According to DFT (PBEsol), W2MoSi6 (tungsten molybdenum silicide) [No. 21] (remark: without LO-TO splitting) has an ω_max(Γ) of 421 cm-1.
According to LAK, Pb3HfZr2O9 [P3m1] (+1.5% biaxial strain in the (0001) plane) has a CBM effective mass of 0.39 m₀.
According to PBE+D3, HgCdSeTe [R3m] has a DOS within ~0.2 eV of E_F of 0.508 states/eV per atom and an average Fermi velocity of 5.075 10⁵ m/s.
At the GW (G0W0 from PBEsol) level, wurtzite magnesium oxide [No. 186] (under +3% shear between [11-20] and [1-100]) shows a computed lowest direct band-gap energy E_dir of 5.712 eV. Experimentally, unstrained MgO (rocksalt, Fm-3m) has a band gap of 7.77 eV (300 K).
At the GFN1-xTB (tight binding) level, rutile titanium dioxide (+0.75% (001) biaxial strain) shows a computed bandgap energy of 1.51 eV. Experimentally, unstrained TiO2 (rutile, P42/mnm) has a band gap of 3.02 eV (indirect).
According to PBE0@PBE, Li2LaBiS4 (lithium lanthanum bismuth sulfide) [No. 12] has a computed lowest direct band-gap energy E_dir of 3.696 eV.
At the HSE06@PBE level, SnPtS4 [P2/m] (-0.75% biaxial strain in the (001) plane) shows a computed bandgap energy of 1.24 eV.
According to GW (G0W0 from PBE), α-quartz SiO2 [P3221] has a computed lowest direct band-gap energy E_dir of 9.347 eV. Experimentally, SiO2 (P42/mnm) has an optical gap of 8.75 eV (single crystal, 290 K, optical absorption threshold).
According to DFT (PBE), TaNb intermetallic [No. 129] (-2% (001) biaxial strain) has an ε_⊥ (normal to the (001) plane) of 2.436 %.
According to DFT (PBE), cubic rubidium telluride has a lowest q = 0 optical phonon frequency ν_opt (minus sign if imaginary) of 68.78 cm-1, a mean high-frequency relative permittivity of 3.445, an isotropically averaged refractive index n(λ → ∞) of 1.856 and a birefringence n_∥ − n_⊥ relative to the optic axis of 0.000.
According to DFT (PBE), Hg3K2Ge2Se8 [No. 5] has an average distance from the Se site to its first coordination shell of 2.471 angstrom.
At the HSE06@PBE level, YSi2TaO8 [No. 119] (under +1.5% shear between [001] and [110]) shows a computed bandgap energy of 5.49 eV.
According to DFT (PBE), AuInTe2 (gold indium telluride) [No. 140] has a V/N of 27.1 Å^3/atom.
At the DFT (PBEsol) level, Na3LiNb4O12 (sodium lithium niobium oxide) [No. 5] (+0.75% (001) biaxial strain) shows a CBM effective mass of 3.72 m₀.
According to DFT (PBEsol), Al7InP5As3 [No. 8] (at the lattice parameters of InGa7P5As3) has a directionally averaged hole effective mass (harmonic mean) of 0.288 m₀.
According to PBEsol+D3, delafossite copper indium oxide (+0.8% (11-20) biaxial strain) has a lowest q = 0 optical phonon frequency ν_opt (minus sign if imaginary) of 112.8 cm-1.
According to PET-OMAD-S (machine-learned potential), Si3C2Ge [No. 156] (under an applied pressure of 8 GPa) has a V/N of 12.5 Å^3/atom.
According to r2SCAN+rVV10, ZrCl4 [P2/c] (-3% uniaxial strain along [100], other dimensions held) (remark: doubtful) has a directionally averaged hole effective mass (harmonic mean) of 1.707 m₀.
According to DFT (PBE), Al5P3Sb2 [No. 160] (at the lattice parameters of Al5P3As2) has a DOS within ~0.2 eV of E_F of 0.065 states/eV per atom.
According to PW91, Y2ScInN4 (yttrium scandium indium nitride) [No. 119] (ε_biax = +4.5% in the (001) plane, all other strains zero) has a computed lowest direct band-gap energy E_dir of 0.888 eV.
At the DFT (PBEsol) level, lithium arsenate (Li3AsO4) [No. 31] (+2.4% [001] uniaxial strain, lateral dimensions fixed) shows a computed bandgap energy of 4.17 eV.
According to HSE06@PBE, potassium telluride (K2Te) [No. 194] has a computed bandgap energy of 2.55 eV.
According to PBE+D3(BJ), MoTaS2Se2 [No. 156] has a ρ of 7.162 g/cc, an avg. NN distance r_NN of 2.477 angstrom, an a-axis length of 3.290 angstrom, a c-axis lattice parameter of 12.34 angstrom and an average distance from the Mo site to its 6 nearest neighbors of 2.479 angstrom.
At the DFT (r2SCAN) level, K2Sn2Se5 (potassium tin selenide) [No. 15] shows a V/N of 30.6 Å^3/atom.
At the DFT (PBEsol) level, MoPtNi intermetallic [No. 44] shows a ρ of 14.37 g/cc, an avg. NN distance r_NN of 2.620 angstrom, an a-axis length of 2.697 angstrom, a length of lattice vector b of 3.756 angstrom, a c-axis lattice parameter of 7.981 angstrom and an average distance from the Mo site to its 12 nearest neighbors of 2.670 angstrom.
At the DFT (r2SCAN) level, SiWO5 [No. 6] (remark: doubtful: it includes the strain energy of another functional's geometry) shows a formation energy per atom of -2.33 eV atom⁻¹.
At the DFT (PBEsol) level, CoCu intermetallic [No. 194] (+1% (0001) biaxial strain) shows an ε_⊥ (normal to the (0001) plane) of -0.617 %.
At the EAM (force field) level, B2 ZrCu (-1.5% (111) biaxial strain) shows a V/N of 16.4 Å^3/atom.
At the PET-OMat-S (machine-learned potential) level, MnCuOS [No. 6] (remark: doubtful) shows a Debye temperature derived from elastic moduli of 284.1 K.
At the DFT (PBE) level, CaCu2O2 [I41/amd] (+0.75% shear strain between [110] and [001]) (remark: doubtful: the cell may not be fully relaxed) shows a computed lowest direct band-gap energy E_dir of 1.511 eV.
According to DFT (PBE), B2 ZrRu [Pm-3m] (+2.4% biaxial strain in the (001) plane) has a V/N of 18.1 Å^3/atom. In experiments on unstrained ZrRu (Pm-3m), the volume is 17.16 Å³/atom (diffraction).
According to PBE+U, K2V5O10 (potassium vanadium oxide) [No. 1] has an a-axis length of 5.217 angstrom, a length of lattice vector b of 7.378 angstrom and a c-axis lattice parameter of 7.804 angstrom.